Calculated properties

Calculations on Li3Hf4As5 (P-3m1, no. 164) with r²SCAN yield a volume of 17 Å³/atom. With r²SCAN, we obtain for antiperovskite Sr3SbN (Pm-3m, no. 221) a volume of 28 Å³/atom. Calculations on RbPrSe2 (R-3m, no. 166) with GGA-PBE yield a volume of 34 Å³/atom. Experimentally, RbPrSe2 (R-3m) has a volume of 32.34 Å³/atom (153 K, diffraction). With r2SCAN+U, we obtain for MgFeMo2O8 (P2/c, no. 13) a volume of 11 Å³/atom.